Calculated properties

Within r2SCAN, BaSrMnZn2As2O2 (I4mm, #107) (+0.5% equibiaxial strain in (001)) is found to have an average volume per atom of 19 Å³ per atom.

Within r²SCAN-L, TaPt2Ni (Pmmn) is found to have an average volume per atom of 15 Å³ per atom.

Within r2SCAN, ordered Ga0.4Al0.6P (Cm, #8) is found to have an average volume per atom of 20 Å³ per atom.

CrCo8 intermetallic (I4/mmm, #139) was studied in MEAM (force field), where its average volume per atom equals 11 Å³ per atom.

YRu2Zn3 intermetallic (P6/mmm, #191) was studied in r2SCAN, where its average volume per atom equals 16 Å³ per atom.

zinc(II) sulfide (P3m1, #156) was studied in r2SCAN, where its average volume per atom equals 20 Å³ per atom. As measured, ZnS (4-layer polytype, P63mc) has a volume of 19.81 Å³/atom (diffraction).

Within PBEsol, Cd4Sb2S (I4/mmm) is found to have an average volume per atom of 27 Å³ per atom.

Ti2TaNbCo12 intermetallic (P4/mmm, #123) (-0.8% uniaxial deformation along [100]) was studied in SevenNet-0 (machine-learned potential), where its average volume per atom equals 12 Å³ per atom.